Experiment gives AgAlSe2 (chalcopyrite, I-42d) a band gap of 2.55 eV. With evGW@r2SCAN, we obtain for silver aluminum selenide (space group P42/m) a calculated smallest direct gap of 4.822 eV. In experiments on WS2 (P63/mmc), the smallest direct gap is 1.97 eV (roughly, as the A exciton's energy, at an unstated temperature, by spectroscopic ellipsometry, on exfoliated multilayer flakes). Calculations on tungstenite (tungsten disulfide) (space group P63/mmc) (-2% (0001) biaxial strain) with HSE06+D3(BJ) yield a calculated smallest direct gap of 2.588 eV. With M05-2X, we obtain for KNaAg2Se2 (space group P-3m1) a calculated smallest direct gap of 3.509 eV. Calculations on zinc hexafluorotitanate (space group Fm-3m) with HSE yield a calculated smallest direct gap of 6.865 eV. Calculations on Li3LuBr6 (space group R3) with HISS+SOC yield a calculated smallest direct gap of 6.442 eV. With r²SCAN, we obtain for CaGa2SiN4 (space group I-42m) a calculated smallest direct gap of 2.648 eV. With SOGGA11, we obtain for Mg4Zn3HgAs4 (space group P1) (remark: doubtful: the gap is so narrow that the bands may be crossed or inverted) a calculated smallest direct gap of 0.555 eV. Calculations on MgI2 (space group I-42d) with HISS yield a calculated smallest direct gap of 5.108 eV. With evGW0@r2SCAN, we obtain for LiTiRhSn (space group F-43m) a calculated smallest direct gap of 1.886 eV. Calculations on CaBi2HfO6 (space group R3) (-2.4% (0001) biaxial strain) with HSE yield a calculated smallest direct gap of 4.380 eV, an energy relative to the unstrained cell of 11.11 meV/atom and a mean in-plane stress, positive in tension of -5.069 GPa. Calculations on SiGe (space group P-6m2) (at 3 GPa) with mBJ yield a calculated smallest direct gap of 1.266 eV. Calculations on CsIBr2 (space group P63/mmc) with DD-RSH-CAM yield a calculated smallest direct gap of 5.199 eV.